Computed values

compound	symmetry	case	method	remark	result	experimental value
YbNi4Cd	F-43m	-3% biaxial strain in the (111) plane, other dimensions held	HSE06 hybrid DFT	-	calculated energy band gap 0.00 eV	-
Ag$_{2}$BaSi$_{2}$	I4/mmm, No. 139	biaxially strained by -2% in the (110) plane	HSE06 hybrid DFT	-	calculated energy band gap 0.00 eV	-
AuAg$_{3}$TeSe	R3, No. 146	biaxially strained by -1.6% in the (0001) plane	HSE06 hybrid DFT	-	out-of-plane strain ε$_{⊥}$ for the (0001) orientation 0.762 %	-
AlAgAuY	F-43m, No. 216	-	optB86b-vdW	-	volume per atom 19.4 Å³ per atom	-
LuSbO4	I41/a	-	r2SCAN meta-GGA	-	electron effective mass 0.37 m0	-
Ga$_{6}$Ca	P4/mmm, No. 123	-	r2SCAN+SOC	-	near-Fermi-level density of states (DOS, window half-width ≈ 0.2 eV) 0.285 states/eV per atom	-
ZnMg$_{2}$P$_{2}$	P3m1, No. 156	-	PBEsol on HSE06 bands + spin-orbit coupling	-	electron mobility averaged over all directions at 300 K 189.9 cm²/Vs; 300 K electron mobility parallel to the basal plane 191.1 cm²/Vs; 300 K electron mobility along the crystallographic c-axis 187.4 cm²/Vs; p-type carrier mobility at 300 K (orientational average) 69.63 cm²/Vs; hole mobility perpendicular to the c axis at 300 K 32.09 cm²/Vs; mobility of holes in the c direction at 300 K 144.7 cm²/Vs	-
PtMoTi$_{4}$	P4/mmm, No. 123	-	vdW-DF-C09	-	near-Fermi-level density of states (DOS, window half-width ≈ 0.4 eV) 1.244 states/eV per atom	-
MgZn4Se4Te	Cm	-	r2SCAN+D3(BJ)-ATM	-	electron effective mass 0.14 m0	-
Bi2Pd	I4/mmm	-	DFT (PBEsol)	-	elastic Debye temperature θ$_{D}$ 147.3 K	Debye temperature 138 K (tetragonal beta phase, single crystal, calorimetric, relaxation calorimetry)
Y2H2SOSe2	Pm	-	mTASK	-	electron effective mass 1.30 m0	-
MnCaF$_{6}$	R-3m, No. 166	-	PBEsol+SOC	-	maximum local spin moment 2.678 μ_B; maximum absolute m$_{orb}$ over all atomic sites 0.021 μ_B	-
AgNaF$_{2}$	P6$_{3}$/mmc, No. 194	-	DFT (PBEsol)	-	G$_{VRH}$ 13.87 GPa; Hill Young's modulus E$_{H}$ 38.71 GPa; elastic constant C$_{11}$ 78.07 GPa; elastic constant C$_{12}$ 43.52 GPa; elastic constant C$_{13}$ 54.79 GPa	-
MgBa$_{3}$O	Pm-3m, No. 221	-	r2SCAN meta-GGA	-	lowest zone-center optical phonon frequency (negative if imaginary) 47.33 cm^-1	-
Ti2MoAl5	Pmm2	-	MACE-MPA-0 (machine-learned potential)	-	bulk modulus B 142 GPa	-
GeSe	R-3m	-	r2SCAN meta-GGA	doubtful: the gap is so narrow that the bands may be crossed or inverted	calculated E$_{g}$^dir 0.270 eV	GeSe (orthorhombic layered, Pnma): smallest direct gap 1.21 eV (300 K, photoreflectance)
AuLuBa$_{2}$O$_{6}$	Fm-3m, No. 225	-	PET-MAD-S 1.6+D3(BJ) (machine-learned potential)	-	lowest zone-center optical phonon frequency (negative if imaginary) 14.71 cm^-1	-
HgAlSBr	P3m1	on the lattice of HgAlSCl	DFT-LDA	-	lowest zone-center optical phonon frequency (negative if imaginary) 28.67 cm^-1	-
BiAlScLiO$_{6}$	R3, No. 146	under uniaxial strain of -3% in the [1-100] direction	r2SCAN meta-GGA	-	energy relative to the unstrained structure 6.241 meV/atom; longitudinal stress in uniaxial tension (+) or compression (−) -6.133 GPa	-
Nb$_{2}$Pb$_{3}$O$_{8}$	R-3m, No. 166	constrained to the Ba$_{3}$Nb$_{2}$O$_{8}$ lattice	r2SCAN meta-GGA	-	lowest zone-center optical phonon frequency (negative if imaginary) -58.25 cm^-1	-
Sc2Cu3RhSi4	C222	-	PET-OMat-S (machine-learned potential)	-	bulk modulus B 130 GPa	-
Mg2SnZn2Te5	Imm2	-	HSE06 hybrid DFT	-	calculated E$_{g}$^dir 1.957 eV	-
GaNiLa$_{2}$	P4/mmm, No. 123	-	MACE-MPA-0 (machine-learned potential)	-	volume per atom 24.7 Å³ per atom	-
Ag2RbPS4	I-42m	-	PET-OMat-S (machine-learned potential)	-	ΔE$_{f}$ -0.48 eV per atom	-
NiAs-type NbS	P63/mmc	+3% biaxial strain in the (10-10) plane, other dimensions held	vdW-DF3-opt1	-	lowest zone-center optical phonon frequency (negative if imaginary) 121.5 cm^-1	-
PdV$_{2}$SrSe$_{8}$	P-3, No. 147	-	LDA+U	-	calculated energy band gap 0.17 eV	-
SrO$_{2}$	Cmcm, No. 63	under uniaxial strain of +1.5% in the [001] direction	DFT (PBEsol)	-	lowest zone-center optical phonon frequency (negative if imaginary) 102.1 cm^-1; mean high-frequency relative permittivity 2.865; mean long-wavelength refractive index 1.692	-
Y2Fe2Ga	Immm	-	r2SCAN meta-GGA	without LO-TO splitting	highest Γ-point phonon frequency 231 cm^-1	-
VTi$_{4}$ZrN$_{6}$	P3m1, No. 156	-	PET-OMAD-S (machine-learned potential)	-	G$_{VRH}$ 148.4 GPa; Hill Young's modulus E$_{H}$ 376.2 GPa; elastic constant C$_{11}$ 456.0 GPa; elastic constant C$_{12}$ 158.1 GPa; elastic constant C$_{13}$ 198.8 GPa; elastic constant C$_{33}$ 405.7 GPa	-
SnGeS4	I-4	-	DFT (PBEsol)	-	ΔE$_{f}$ -0.34 eV per atom	-
SnMoTe4	Cm	-	DFT-LDA	-	elastic Debye temperature θ$_{D}$ 166.8 K	-
RbCsH$_{2}$Se$_{2}$	P1, No. 1	-	HSE06 hybrid DFT	-	calculated energy band gap 3.62 eV	-